DFT results

When Ru(EtCp)2 adsorbed on a free sheet of graphene (adsorbed as the whole molecule, 0.77 per square nanometre) is calculated with r2SCAN+rVV10, the smallest interatomic distance between non-bonded adsorbate H and surface C atoms is 2.61 Å.
We ran HISS on an interface-adjacent O vacancy for o-Hf0.5Zr0.5O2(100) on a-SiO2 (site bonded to 1 Hf and 2 Zr, 1.8 Å on the orthorhombic Hf0.5Zr0.5O2 side of interface 2) (remark: one site in one model; a metastable level in HSE06; the same calculation in HSE06 missed its lab check) and found that its ε(0/-1) above the valence band of orthorhombic-phase Hf0.5Zr0.5O2 is 5.80 eV and its ε(-1/-2) above the valence band of orthorhombic-phase Hf0.5Zr0.5O2 is 5.73 eV.
When the gas-phase ligand exchange SiBr4 + Zn(C2H5)2 → SiBr3CH2CH3 + Zn(C2H5)Br is calculated with PBE0-D3(BJ)//ωB97X-D3(BJ) (remark: not checked against measurements), the ΔH of reaction at 298 K is -126.4 kJ mol⁻¹.
Experiment gives VF3 (R-3c) a formation enthalpy of -1263 kJ/mol (quoted experimental enthalpy). When VF3 (R-3c) is calculated with r2SCAN+rVV10//rev-vdW-DF2 (remark: not checked against measurements; open d shells are described poorly without a U), the formation energy from the elements is -3.32 eV/atom.
When aqueous [Ag(NH3)(OH)] (linear, singlet) is calculated with ωB97M-V/SMD//B3LYP-D4 with no outer waters, the Ag-NH3 bond order (Wiberg) is 0.29 and the WBI(Ag–OH) is 0.32.
We ran r2SCAN+rVV10 on a free-standing (100) film of 8 cation layers cut from anatase (I41/amd) TiO2 (2×1 cell, with 2 H2O taken up on each face per 72 Å² cell) (remark: not checked against measurements) and found that its mean cation–OH bond distance for 2-fold coordinated OH at the surface is 2.01 Å and its average Bader charge per surface OH group with 2 cation neighbors is -0.62 e.
When the gas-phase dissociation GaMe2Cl → GaMeCl + CH3 is calculated with PBE0-D3(BJ)//ωB97X-D3(BJ) (remark: not checked against measurements), the bond dissociation energy at 0 K is 3.09 eV.
When the ligand-exchange pathway from Ir(CH2CHCH2)(CO)3 + Si2H6 to IrH(CO)3 + CH2CHCH2SiH2SiH3 in the gas phase is calculated with transition-state theory with Eckart tunneling on ωB97M-V//ωB97X-D3(BJ) (remark: not checked against measurements; part of the path wasn't followed, so the barrier may be higher; one step's saddle wasn't found in DFT), the log10 P_rxn (per collision, T = 100 °C, high-pressure limit) is -17.8, the log10 P_rxn (per collision, T = 200 °C, high-pressure limit) is -15.1, the log10 P_rxn (per collision, T = 300 °C, high-pressure limit) is -13.4 and the log10 P_rxn (per collision, T = 400 °C, high-pressure limit) is -12.2.
We ran rev-vdW-DF2 on HCO on the mixed nickel/silicon-terminated NiSi (111) surface and found that its shortest adsorbate-to-substrate C–Si bond distance is 1.94 Å, its shortest adsorbate-to-substrate O–Si bond distance is 1.70 Å, its d(C–H) in the adsorbate is 1.10 Å and its d(C–O) in the adsorbate is 1.44 Å.
When an O atom (bonded to 1 Ga and 3 Zn; 3.09 Å from the defect) at interstitial H (charge +1; as a hydroxyl; nearest metals Zn at 2.5 Å, Zn at 2.5 Å, Zn at 2.7 Å, Zn at 2.9 Å and Zn at 3.2 Å) in amorphous Ga-Zn oxide (Ga:Zn = 1:2) is calculated with r2SCAN meta-GGA (remark: not checked against measurements; a learned potential made the glass; includes a lasting rearrangement of the glass; without the cell's charged background, about 0.2 eV higher per unit of positive charge; with the core hole its sign may differ), the O 1s binding energy shift in the initial-state approximation, relative to the O mean in the pristine film is -0.29 eV and the initial-state O 1s core-level binding energy shift relative to the same atom in the defect-free structure is -0.01 eV.
When Au substituting for Si at the Σ19 (331)[1-10] symmetric tilt grain boundary in diamond-cubic Si (substituting on the most open Si site, charge 0, one solute atom per 0.97 nm²) is calculated with r2SCAN meta-GGA (remark: not checked against measurements), the E_seg vs. substitutional solute in bulk Si (E_seg < 0: segregation favored) is -0.64 eV.
We ran r2SCAN meta-GGA on the asymmetric 21.8° grain boundary (1 -5 3)/(1 -17 5) (Σ21) in fcc Ir (remark: not checked against measurements) and found that its E_GB is 1.73 J/m^2.
When thermal ALD of PtSi on Si-terminated PtSi(011) (axes b < a < c) from Pt(CH3)2(CO)2, then SiH4, then H2 (doses: 10 Pa for 2 s then 100 Pa for 10 s then 100 Pa for 10 s, with 5 s purges) is calculated with a mean-field microkinetic model on RPBE//rev-vdW-DF2 (worse than guessing on published processes) (remark: this model missed its lab check; growth from the precursor alone may be false; the model has no sink for the precursor's carbon, so any that stays limits growth; saturation is unsure, as dense layers rebuild the surface; no growth of PtSi, with solid C favoured; that may be false, as this functional puts deposition too far uphill), the net Pt gain per ALD cycle at a substrate temperature of 100 °C is 0.00 atoms/nm², the net Si gain per ALD cycle at a substrate temperature of 100 °C is 0.00 atoms/nm², the net Pt gain per ALD cycle at a substrate temperature of 200 °C is 0.00 atoms/nm² and the net Si gain per ALD cycle at a substrate temperature of 200 °C is 0.00 atoms/nm².
When the gas-phase reaction InMe2I → InMeI + Me is calculated with ωB97M-V//PBE0-D3(BJ) (remark: not checked against measurements), the reaction enthalpy for bond cleavage at 298 K is 261.6 kJ mol⁻¹, the free energy change ΔG for the reaction at 298 K, 1 bar is 215 kJ mol⁻¹, the free energy change ΔG for the reaction at 500 K, 1 bar is 182 kJ mol⁻¹ and the free energy change ΔG for the reaction at 700 K, 1 bar is 149 kJ mol⁻¹.
We ran rev-vdW-DF2 on Mo(NtBu)2(NMe2)2 adsorbed on bare Co(0001) (adsorbed as the whole molecule, 0.68 per square nanometre) (remark: the same calculation in r2SCAN+rVV10 missed its lab check; partly dissociated, with a bond stretched by over 18%) and found that its binding energy to the surface (negative if bound) is -2.34 eV.
We ran DFT-LDA on C-doped polar orthorhombic ZrO2 (Pca2₁) with C on 3.12% of cation sites (all stresses relaxed to zero, one SQS model Zr31CO64, homogeneous (not domain-wall) switching with polar and spacer layers swapped) (remark: the same calculation in r2SCAN+rVV10 missed its lab check; real films switch at far lower fields) and found that its intrinsic coercive field from the maximum slope of the switching path, forward is 10.5 MV/cm and its homogeneous-switching coercive field from the path's steepest slope, backward is 4.5 MV/cm.
When a free-standing (101) film of 5 cation layers cut from tetragonal (P42/nmc) HfO2 (indexed on a 3.6 × 3.6 × 5.2 Å cell, in-plane lattice relaxed, with areas as cut, bare) is calculated with r2SCAN+rVV10 (remark: not checked against measurements; the film left that phase as it relaxed, and what it became depends on the search), the mean bond length of surface oxygen with 3 cation neighbours is 2.12 Å, the average net atomic charge (Bader) of surface oxygen with 3 cation neighbors is -1.32 e, the mean bond length of surface oxygen with 4 cation neighbours is 2.16 Å and the average net atomic charge (Bader) of surface oxygen with 4 cation neighbors is -1.34 e.
We ran LDA + Kubo-Greenwood on PBEsol geometries on randomly placed Co atoms on Al sites in CoAl (Pm-3m) (12% of Al sites or 6.1 defects per 100 total sites, initial magnetic moments parallel, no phonons, isotropic average) (remark: not checked against measurements; the extrapolation to zero broadening is over 20% unsure) and found that its single-spin-channel residual resistivity ρ_0 (spin parallel to the initial magnetisation) is 130 micro-ohm cm and its spin-resolved residual resistivity for spin opposite to the starting magnetization is 410 micro-ohm cm.
We ran LAK + Boltzmann transport with a constant relaxation time on α-ThSi2-type LaGe2 (I41/amd) (r2SCAN structure) (remark: the same calculation in r2SCAN missed its lab check on Hall coefficients for a constant mean free path) and found that its normal Hall coefficient at 295 K (low field along a, negative for n-type conduction) is -1.72 ×10⁻¹⁰ m³/C, its 295 K low-field ordinary Hall coefficient (B along c, electrons negative, holes positive) is -7.78 ×10⁻¹⁰ m³/C and its orientationally averaged weak-field ordinary Hall coefficient at 295 K is -3.74 ×10⁻¹⁰ m³/C.
We ran HSE06+D3(BJ)//r2SCAN+rVV10 on palladium cluster containing 2 atoms on alpha-cristobalite SiO2(101), single silanol density 4.9 per nm² (lowest total energy among the structures sampled, no cluster-surface reaction) (remark: the same calculation in r2SCAN+rVV10 missed its lab check) and found that its cluster binding energy per atom vs. separated adatoms on the surface (positive = bound) is 0.19 eV, its E_(N−1) + E_1 − E_N (adsorbed clusters and isolated adatom) is 0.37 eV and its binding energy per atom relative to free atoms (positive = bound) is 1.16 eV.
We ran B2GP-PLYP-D3(BJ)//ωB97X-D3(BJ) on the gas-phase dissociative ionization e⁻ + InMe2(SMe) → InMe(SMe)⁺ + CH3 + 2 e⁻ (remark: not checked against measurements) and found that its E_th (thermochemical, 0 K) is 8.87 eV.
We ran PBE0-D3(BJ) on r2SCAN+rVV10 geometries on the reaction Si-CH3 + H2O → Si-OH + CH4 of one molecule with one Si-CH3 bond in a-SiCN:H (39 at.% H, Si36N22C28H54) (one typical scissile bond (1.87 Å), attack at Si bearing 1 H and 3 C, leaving-group C attached to 3 H and 1 Si at 105°, 113° and 114° to the scissile bond) (remark: barely checked against measurements; the glass is a bond-switching model; probably about 0.2 eV too low, to judge by coupled cluster on molecules) and found that its transition-state energy relative to the gas-phase molecule and pristine glass is 2.05 eV and its E_TS − E(lowest state of the molecule beside the bond) is 2.46 eV.
When the reaction Si2Cl6 → SiCl3* + SiCl3* (dissociative adsorption; SiCl3 = trichlorosilyl) on bare β-Si3N4(0001) (slab area 1.50 nm² per cell) is calculated with r2SCAN+rVV10 (remark: this method missed its lab check on barriers; other bonds change too), the reverse barrier is 3.43 eV.
When the gas-phase dissociation BH3(PMe3) → BH3 + PMe3 is calculated with r2SCAN-D4//ωB97X-D3(BJ) (remark: not checked against measurements), the bond dissociation energy at 0 K is 1.85 eV.